Simulation summary

We ran DFT-LDA on NiPt2Cu (Pmmm, #47) and found that its magnetic moment per atom is 0.27 μB per atom. When Ta3NbCo4Ge4 (P-43m, #215) (+1% uniaxial strain along [110]) is calculated with DFT (PBEsol), the calculated Eg is 1.19 eV. We ran HSE06 hybrid DFT on In5GaAs6 (P31m) (on the lattice of In5GaP6) and found that its calculated Eg is 1.11 eV. When Na2AlGaSe4 (I-42m, #121) is calculated with r2SCAN+SOC (remark: doubtful), the directionally averaged hole effective mass (harmonic mean) is 0.665 m_e. We ran optB86b-vdW on Rb4AuBr3 (Cmmm, #65) (remark: doubtful: it includes the strain energy of another functional's geometry) and found that its formation energy from the elements is -1.57 eV per atom. We ran DFT (PBEsol) on CuHg2AlSe2S2 (Fmm2, #42) and found that its V/N is 23.0 Å^3/atom. When MnAlGe (I4mm, #107) (on the lattice of MnAlSi) is calculated with DFT-LDA, the calculated Eg is 0.37 eV. In the lab, unstrained MnAlGe (P4/nmm) shows a band gap of 0 eV (metallic, no gap). When SrCo3Ga2 (P6/mmm) is calculated with DFT (PBEsol), the ρ is 7.407 g/cm³, the mean nearest-neighbour distance is 2.523 Å, the unit cell dimension a is 5.274 Å, the c lattice constant is 3.759 Å and the mean bond length between the Co site and its 8 nearest neighbours is 2.528 Å. When HgTl2PbBr4 (C2/m, #12) is calculated with HSE06 hybrid DFT, the formation energy from the elements is -0.87 eV per atom. We ran r2SCAN0 on antiperovskite Ca3SnO and found that its calculated Eg is 1.27 eV. We ran HSE06 hybrid DFT on K2WO4 (I-42m, #121) and found that its ρ is 2.957 g/cm³, its mean nearest-neighbour distance is 2.035 Å, its unit cell dimension a is 6.329 Å, its c lattice constant is 9.142 Å and its mean bond length between the K site and its 4 nearest neighbours is 2.688 Å. As measured, K2WO4 (monoclinic, C2/m) has a density of 4.208 g/cm³. When Al3BP3N (Pmm2, #25) is calculated with BEEF-vdW, the V/N is 15.8 Å^3/atom. When Sc4RhIn (P4/mmm, #123) (on the lattice of Hf4RhIn) is calculated with r2SCAN meta-GGA, the D(E) averaged from about 0.2 eV below to about 0.2 eV above EF is 0.476 states/eV per atom, the electron spin polarization in an energy window around EF is 11.66 % and the largest single-site spin moment (m_max) is 0.562 μ_B. We ran DFT (PBEsol) on W2MoRu (Fm-3m, #225) and found that its formation energy from the elements is 0.17 eV per atom. When CoPS (Pmn21, #31) (-2% uniaxial strain along [100]) is calculated with HSE06 hybrid DFT, the minimum optical phonon frequency ω_min at the Γ point (imaginary modes negative) is 206.2 cm⁻¹. When Y2RhGa3 (Cm, #8) is calculated with HSE06 hybrid DFT, the calculated Eg is 0.00 eV.